Simulation summary

Task: estimate the vdW-DF-cx result for LaAgBi2 intermetallic [#129] (remark: doubtful: it includes the strain energy of another functional's geometry).
Answer: energy of formation -0.63 eV per atom

Q: What does r²SCAN give for AgScGeS4 [I-4] (on the lattice of AgAlGeS4) (remark: without LO-TO splitting)?
A: The top optical phonon is 401 cm⁻¹.

Q: What does AM05 give for barium strontium calcium oxide (BaSr2CaO4) [#123]?
A: The hole mass (harmonic mean over directions) is 0.833 m_e.

Task: estimate the SevenNet-l3i5 (machine-learned potential) result for Ta2WNi intermetallic [#123].
Answer: elastic constant C44 65.15 GPa, Poisson's ratio (Hill average) 0.393, longitudinal speed of sound in a polycrystal 4.332 km/s, transverse speed of sound in a polycrystal 1.819 km/s and elastic Debye temperature 242.9 K

As measured, unstrained LiO (P63/mmc) has an optical gap of 3.0 eV (powder, 295 K, UV/Vis diffuse reflectance).
Task: estimate the HSE result for Föppl-structure LiO (biaxially strained by +0.8% in the (0001) plane).
Answer: calculated smallest direct gap 4.287 eV

Task: estimate the GGA-PBEsol result for MgAgInSi [Cm].
Answer: density of states within about 0.2 eV of the Fermi level 0.337 states/eV per atom, mean Fermi velocity 5.919 10⁵ m/s, Drude plasma energy (mean over directions) 4.740 eV and resistivity times mean free path, ρλ (mean over directions) 16.87 10⁻¹⁶ Ω m²

Task: estimate the r²SCAN result for Ni3In2Bi [P-6m2].
Answer: lowest optical phonon at the zone centre (negative if imaginary) 83.19 cm⁻¹

Q: What does r²SCAN+rVV10 give for GeSSe [P-3m1]?
A: The volume is 21.4 Å³ per atom.

Task: estimate the TM result for thallium cobalt chloride (TlCoCl3) [#194] (biaxially strained by -2.4% in the (10-10) plane, cell otherwise fixed).
Answer: net moment 0.51 μB per atom

Task: estimate the DD-PBE0 result for Ag2InGaSe2Te2 [#5] (biaxially strained by +3% in the (001) plane).
Answer: calculated smallest direct gap 0.717 eV

Task: estimate the rSCAN result for NiAl2 intermetallic [#225].
Answer: calculated band gap 0.00 eV

Task: estimate the DFT-LDA result for barium lanthanum ruthenium oxide (Ba2LaRuO6) [#148] (remark: not the ground state).
Answer: energy of formation -2.77 eV per atom

Q: What does r²SCAN give for Cu4SSeTe2 [#156] (biaxially strained by +3% in the (10-10) plane, cell otherwise fixed)?
A: The density of states within about 0.2 eV of the Fermi level is 0.786 states/eV per atom, the energy relative to the unstrained cell is 17.68 meV/atom and the mean in-plane stress, positive in tension is 4.051 GPa.

Q: What does HSE give for Ni2CuMg3 [P-3m1]?
A: The volume is 14.4 Å³ per atom.

Q: What does r²SCAN give for strontium silver tin silicide (SrAg2SnSi) [#107]?
A: The lowest optical phonon at the zone centre (negative if imaginary) is 50.31 cm⁻¹.

Task: estimate the DFT-LDA result for cesium molybdenum fluoride (Cs2MoF5) [#123] (remark: not the ground state).
Answer: calculated band gap 0.77 eV

Task: estimate the HSE result for BaSr5Mg2Ag4 intermetallic [#139].
Answer: density of states within about 0.4 eV of the Fermi level 0.720 states/eV per atom

Task: estimate the rev-vdW-DF2 result for hafnium telluride (Hf3Te2) [#139].
Answer: density of states within about 0.2 eV of the Fermi level 0.564 states/eV per atom

Q: What does HSE06+D3(BJ) give for TiSeTe [#164]?
A: The volume is 22.2 Å³ per atom.

Task: estimate the GGA-PBEsol result for CuGaTeSe [#9] (remark: doubtful: the gap is so narrow that the bands may be inverted).
Answer: mean electron mass 0.03 electron masses

Task: estimate the GGA-PBEsol result for Li4BaN2 [I41/amd].
Answer: hole mass (harmonic mean over directions) 1.940 m_e, shear modulus (Hill average) 21.59 GPa, Young's modulus (Hill average) 57.01 GPa, elastic constant C11 118.6 GPa and elastic constant C12 9.71 GPa

Task: estimate the r²SCAN result for magnesium cadmium sulfide (MgCdS2) [#115] (biaxially strained by -3.6% in the (001) plane).
Answer: volume 23.4 Å³ per atom

Q: What does r²SCAN give for Al2PSb [#160] (remark: without LO-TO splitting)?
A: The top optical phonon is 435 cm⁻¹.

Q: What does MACE-MPA-0+D3(BJ) (machine-learned potential) give for yttrium lutetium aluminum sulfide (Y2LuAlS6) [#146]?
A: The volume is 21.8 Å³ per atom.

Task: estimate the r²SCAN result for SrCu4In intermetallic [#216] (lattice fixed to that of CaCu4In).
Answer: mean distance to the nearest neighbour 2.666 Å and mean distance from the Sr site to its 16 nearest neighbours 3.015 Å

Task: estimate the r²SCAN result for cesium rubidium potassium fluoride (Cs2RbKF4) [#10].
Answer: volume 23.7 Å³ per atom

Experimentally, BN (hexagonal (h-BN), P63/mmc) has a smallest direct gap of 6.4 eV (film, 300 K, photocurrent spectroscopy).
Task: estimate the PBE0 result for BN [#42].
Answer: calculated smallest direct gap 6.663 eV

Q: What does M11 give for strontium calcium sulfide (SrCa2S3) [#164]?
A: The calculated smallest direct gap is 8.775 eV.

Q: What does MACE-MPA-0 (machine-learned potential) give for VAu intermetallic [#129] (under an applied pressure of 4 GPa)?
A: The volume is 15.1 Å³ per atom.

Task: estimate the HSE result for CaLaPt4 intermetallic [#71].
Answer: volume 22.3 Å³ per atom

Q: What does r²SCAN give for Nb2RhNiCu2Al2 [#115]?
A: The volume is 14.0 Å³ per atom.

Q: What does optB88-vdW give for silver lanthanum telluride (AgLaTe2) [#166]?
A: The energy of formation is -0.94 eV per atom.